Cu₂Se₃Si (Cc, no. 9), (010) plane strained biaxially by +1.5%
functional: GGA-PBEsol
theoretical lowest direct bandgap: 0.279 eV

PbMoO4 (I41/a), at 16 GPa
functional: SCAN
theoretical lowest direct bandgap: 2.183 eV

CsTlCu2Br4 (I222), on the lattice of CsTlCu2Cl4
functional: GGA-PBEsol
theoretical lowest direct bandgap: 2.599 eV

Ba₃Y₄O₉ (barium yttrium oxide) (R3, no. 146), (101̄0) biaxial strain, ε∥ = +2%, ε⊥ = 0
functional: HSE06 hybrid DFT
theoretical lowest direct bandgap: 4.801 eV
measured: unstrained Ba3Y4O9 (R3): band gap 5.59 eV (powder, diffuse reflectance)

CuZnScSe3 (Cm)
functional: HSE06 hybrid DFT
theoretical lowest direct bandgap: 1.961 eV

CaV₂O₆ (calcium vanadium oxide) (C2/m, no. 12)
functional: HSE06 hybrid DFT
theoretical lowest direct bandgap: 4.634 eV

Li2AgAsSeS3 (Cm), +2.4% biaxial strain in the (100) plane, other dimensions held
functional: HSE06 hybrid DFT
theoretical lowest direct bandgap: 2.759 eV
elastic strain energy: 5.860 meV atom⁻¹
mean in-plane normal stress in the tension-positive convention: 1.805 GPa

AlCu₂InSSe₃ (P1, no. 1)
functional: r2SCAN meta-GGA
theoretical lowest direct bandgap: 0.819 eV

AsGa₂In₄P₅ (P3m1, no. 156), +4.5% strain along [11̄00], no Poisson relaxation
functional: HSE06 hybrid DFT
theoretical lowest direct bandgap: 0.606 eV
elastic strain energy: 18.66 meV atom⁻¹
axial stress under uniaxial loading (tensile positive): 5.289 GPa

As₇BiS₁₂ (Pm, no. 6), (010) biaxial strain, ε∥ = +1.6%, ε⊥ = 0
functional: B3PW91
theoretical lowest direct bandgap: 2.119 eV

AgAsNa₂S₃Se (Cm, no. 8)
functional: GGA-PBEsol
theoretical lowest direct bandgap: 0.766 eV

AsPZn (I2₁2₁2₁, no. 24)
functional: r2SCAN+rVV10
theoretical lowest direct bandgap: 1.810 eV

Ba6ZrO8 (Fm-3m)
functional: HSE06 hybrid DFT
theoretical lowest direct bandgap: 4.032 eV
polycrystalline shear modulus in the Voigt-Reuss-Hill approximation: 42.18 GPa
Hill-averaged Young's modulus: 107.7 GPa
single-crystal elastic constant C11: 136.0 GPa
single-crystal elastic constant C12: 52.25 GPa
single-crystal elastic constant C44: 42.39 GPa

Li3VO4 (P2/c), on the lattice of Li3NbO4
functional: HSE06 hybrid DFT
theoretical lowest direct bandgap: 3.975 eV
mh* (harmonic average over directions): 1.662 m0
measured: unstrained Li3VO4 (Pmn21): optical gap 3.87 eV (single crystal, UV-visible transmission edge)

KCl₃ (potassium chloride) (R3̄m, no. 166)
functional: GGA-PBEsol
theoretical lowest direct bandgap: 2.892 eV

LuAuO₂ (lutetium gold oxide) (R3̄m, no. 166)
functional: HSE06 hybrid DFT
theoretical lowest direct bandgap: 3.619 eV

LaScAl₂O₆ (lanthanum scandium aluminum oxide) (P3̄m1, no. 164), +1.5% axial strain in the [112̄0] direction
functional: WC
theoretical lowest direct bandgap: 3.775 eV

AgBC₄N₃P (R3m, no. 160), +2.4% axial strain in the [112̄0] direction
functional: HSE06 hybrid DFT
theoretical lowest direct bandgap: 5.208 eV
elastic strain energy: 0.435 meV atom⁻¹
axial stress under uniaxial loading (tensile positive): 0.346 GPa

BaCl₅ILiY (P1, no. 1), at the lattice parameters of LiBaBiICl₅
functional: HSE06 hybrid DFT
theoretical lowest direct bandgap: 5.374 eV

PbZrO₃ (lead zirconium oxide) (Amm2, no. 38)
functional: vdW-DF
theoretical lowest direct bandgap: 2.922 eV

BeMg₃Se₂Te₂ (Pmm2, no. 25)
functional: r2SCAN0
theoretical lowest direct bandgap: 3.846 eV

C₁₀H₁₂As₂ (P1̄, no. 2)
functional: r2SCAN+rVV10
theoretical lowest direct bandgap: 2.967 eV

Li₂BaSnO₄ (lithium barium tin oxide) (I4̄2m, no. 121)
functional: GGA-PBEsol
theoretical lowest direct bandgap: 2.632 eV

C6H10N4O (P-1), at 1 GPa
functional: DFT-LDA
theoretical lowest direct bandgap: 3.805 eV

BrI₃Na₂Sn (I4mm, no. 107), external pressure of 3 GPa
functional: evGW0@PBEsol
theoretical lowest direct bandgap: 1.070 eV

CuCoSnSe₄ (copper cobalt tin selenide) (Imma, no. 74)
functional: HSE06 hybrid DFT
theoretical lowest direct bandgap: 0.719 eV

GaTlF₆ (gallium thallium fluoride) (R3̄, no. 148)
functional: revTPSS
theoretical lowest direct bandgap: 3.240 eV

Ba4SnGe3O12 (P1), +2% biaxial strain in the (001) plane, other dimensions held
functional: HSE06 hybrid DFT
theoretical lowest direct bandgap: 4.740 eV
mean in-plane normal stress in the tension-positive convention: 2.121 GPa

wurtzite CdS (P6₃mc, no. 186), -0.5% axial strain in the [11̄00] direction
functional: DD-r2SCANH
theoretical lowest direct bandgap: 2.533 eV
measured: unstrained CdS (wurtzite, P63mc): band gap 2.42 eV (at Γ)

LiNaSSe₃V₂ (C2/m, no. 12), (001) biaxial strain, ε∥ = +3%, ε⊥ = 0
functional: r2SCAN+D3(BJ)
theoretical lowest direct bandgap: 0.598 eV

Cs₂InBiI₆ (cesium indium bismuth iodide) (Fm3̄m, no. 225), (111) plane strained biaxially by +1.5%
functional: HSE06 hybrid DFT
theoretical lowest direct bandgap: 1.031 eV
elastic strain energy: 0.969 meV atom⁻¹
mean in-plane normal stress in the tension-positive convention: 0.195 GPa

GeMg₆O₈ (Fm3̄m, no. 225), (001) plane strained biaxially by -0.8%
functional: r2SCAN+rVV10
theoretical lowest direct bandgap: 5.189 eV